Calculated properties

## intermetallic CaHfCu₄Al₂ in P6̄m2, no. 187, neutral point defect Ca(Hf), 32-atom cell
GAM results
average DOS within approximately ±0.4 eV of the Fermi level: 0.456 states/eV per atom

## intermetallic CrFe₅Al₄ (101) surface in P4/mmm, no. 123, 11.0 Å film
DFT (PBEsol) results
remark: doubtful
magnetic moment per atom: 0.38 Bohr magnetons per atom

## Mg3CdHf4Bi4 in Amm2
PET-OMat-S (machine-learned potential) results
formation energy: -0.16 eV atom⁻¹

## LaZn₃Si (lanthanum zinc silicide) in I4mm, no. 107, (100) face, 4.2 Å film
MACE-MPA-0 (machine-learned potential) results
specific surface energy: 1.04 J/m²

## LiRaFeF₆ (lithium radium iron fluoride) in P312, no. 149, neutral point defect Cuᵢ, 27-atom cell
DFT (r2SCAN) results
maximum host-atom displacement Δr_max: 0.187 Å

## NaTiAlTaO₆ in R3, no. 146
hybrid DFT (HSE06) results
calculated energy gap: 2.16 eV

## YH₂Cl (112̄0) surface in P6/mmm, no. 191, 15.2 Å film
DFT-LDA results
remark: doubtful: it includes the strain energy of another functional's geometry
specific surface energy: 0.69 J/m²

## ordered Bi₃Te₁.₅S₂.₅ in Cm, no. 8
rev-vdW-DF2 results
formation energy: -0.29 eV atom⁻¹

## Pb2SeTe in Pmmn, (100) surface, 17.7 Å film
hybrid DFT (HSE06) results
calculated minimum direct band gap: 1.042 eV
lab value: bulk PbSe0.5Te0.5 (alloy, Fm-3m): band gap 0.3 eV (300 K, optical gap)

## Ba₃RuFe₂O₉ (barium ruthenium iron oxide) in P3̄m1, no. 164
DFT (r2SCAN) results
average DOS within approximately ±0.4 eV of the Fermi level: 0.197 states/eV per atom
spin polarization around the Fermi energy: 39.42 %
largest local magnetic moment (spin contribution): 3.686 μB

## BaAg2AlSe4 in I222, (100) surface, 10.4 Å film
DFT (r2SCAN) results
remark: doubtful: a label or description may not fit the structure that was computed
specific surface energy: 0.39 J/m²

## intermetallic Ni₅Sn in R32, no. 155, neutral point defect V(Ni) (next to 10 Ni and 2 Sn), 24-atom cell
DFT (PBEsol) results
average DOS within approximately ±0.4 eV of the Fermi level: 1.507 states/eV per atom
spin polarization around the Fermi energy: -10.18 %
largest local magnetic moment (spin contribution): 0.202 μB

## copper(II) oxide in P4₂/mmc, no. 131, neutral point defect V(Cu), under +1.5% of biaxial strain in the (001) plane, 32-atom cell
WC results
average DOS within approximately ±0.4 eV of the Fermi level: 0.520 states/eV per atom

## intermetallic Sr₂Rh₂Ga₃ in C2/m, no. 12, point defect Ru(Rh), 1 in 8
DFT (r2SCAN) results
remark: doubtful: the cells may differ in a second way, such as a distortion that only some of them made, so their differences needn't come from the stated change
lattice parameter along the a axis: 11.13 Å
b lattice parameter: 3.962 Å
c-axis lattice parameter: 7.690 Å

## Fr2NaRhF6 in Fm-3m, S substituting for F, 1 in 18
hybrid DFT (HSE06) results
remark: doubtful
calculated widest band gap in the vicinity of the Fermi level: 1.663 eV
net spin magnetization integrated over the cell: 1 μB
largest local magnetic moment (spin contribution): 0.543 μB

## MgCuP in P4/nmm, (001) surface, 18.3 Å film
mTASK results
conduction band minimum below the vacuum level: 0.92 eV

## Sn₂PtS₅Se in Cm, no. 8, two-dimensional crystal, 2 layers
rVV10 results
remark: doubtful
conduction band minimum below the vacuum level: 4.96 eV

## lithium peroxide (001) surface in Pnma, no. 62, 6.2 Å film
hybrid DFT (HSE06) results
average nearest-neighbor distance: 1.683 Å
slab thickness between the outermost nuclei: 4.441 Å
closest atom–atom distance: 1.464 Å

## In₂Al₃P₃Sb₂ (112̄0) surface in R3m, no. 160, 8.3 Å film
DFT-LDA results
calculated energy gap: 0.95 eV

## Zr3RuZn2 in P-3m1, (10-10) surface, 4.0 Å film
DFT (PBEsol) results
work function: 3.85 eV

## K₂PdS₂ (potassium palladium sulfide) in Immm, no. 71, (100) face, 9.0 Å film
r2SCAN+D3(BJ) results
specific surface energy: 1.13 J/m²

## Pd₄Ge (palladium germanide) in Cmmm, no. 65, neutral point defect Pd(Ge), 30-atom cell, Ge-rich
r2SCAN+SOC results
remark: doubtful: it includes the strain energy of another functional's geometry
formation energy E_f: 3.42 eV

## Sc3RuAl3Sn2 in P-62m, (10-10) surface, 6.0 Å film
hybrid DFT (HSE06) results
average DOS within approximately ±0.2 eV of the Fermi level: 0.465 states/eV per atom

## silver indium diselenide in R3̄m, no. 166
DFT (PBEsol) results
lattice parameter along the a axis: 3.941 Å
c-axis lattice parameter: 19.33 Å
lab value: a = 3.947, c = 19.884 Å (α-NaFeO2 type, 300 K, high-pressure phase, metastable at 1 bar)

## Ti₂NiP (titanium nickel phosphide) in P2₁/m, no. 11, (100) face, 9.1 Å film
r2SCAN+rVV10 results
work function: 4.35 eV

## MoWS₂Te₂ in P6̄m2, no. 187, point defect Nb(Mo), 1 in 4
rev-vdW-DF2 results
lattice parameter along the a axis: 3.324 Å
c-axis lattice parameter: 13.42 Å
mean distance between the dopant and its 6 nearest neighbours: 2.751 Å
relative variation of the volume per atom: 0.199 %

## UAsS in I4/mmm
DFT-LDA results
mean atomic volume: 18.6 Å3/atom
lab value: UAsS (P4/nmm): volume 20.41 Å³/atom (diffraction)

## intermetallic YZn₃ (001) surface in Pnma, no. 62, 14.9 Å film
DFT (r2SCAN) results
average DOS within approximately ±0.2 eV of the Fermi level: 0.563 states/eV per atom

## Sr₄MnRe₃Si₄ (strontium manganese rhenium silicide) in I4̄2m, no. 121
PET-OMat-S (machine-learned potential) results
remark: not the ground state
mean atomic volume: 24.2 Å3/atom

## ZrMo₃S₈ (zirconium molybdenum sulfide) in Imm2, no. 44, point defect P(S) (site 2 of 4), 1 in 16
r2SCAN+D3(BJ) results
lattice parameter along the a axis: 3.249 Å
b lattice parameter: 24.47 Å
c-axis lattice parameter: 5.677 Å
mean distance between the dopant and its 3 nearest neighbours: 2.513 Å
relative variation of the volume per atom: -0.081 %

## La₃Al₄Si₆ (lanthanum aluminum silicide) in P3̄m1, no. 164, point defect Ba(La) (6-fold site), 1 in 12
DFT (PBEsol) results
average DOS within approximately ±0.4 eV of the Fermi level: 0.342 states/eV per atom

## diphosphorus triselenide in P2₁/c, no. 14
HSE06+D3 results
average distance between Se and its 2 nearest neighbours: 2.274 Å